## KTlI2 in P-3m1
GGA-PBEsol results
cell volume per atom: 41.9 Å3/atom

## LaScAl2O6 (lanthanum scandium aluminum oxide) in P4/mmm
GGA-PBE results
cell volume per atom: 10.4 Å3/atom

## LiMgAuSn in F-43m
GGA-PBEsol results
cell volume per atom: 18.0 Å3/atom
experimental value: volume = 16.89 Å³/atom (diffraction)

## Sc2YN3 (scandium yttrium nitride) in Immm
PET-OMat-S (machine-learned potential) results
cell volume per atom: 12.6 Å3/atom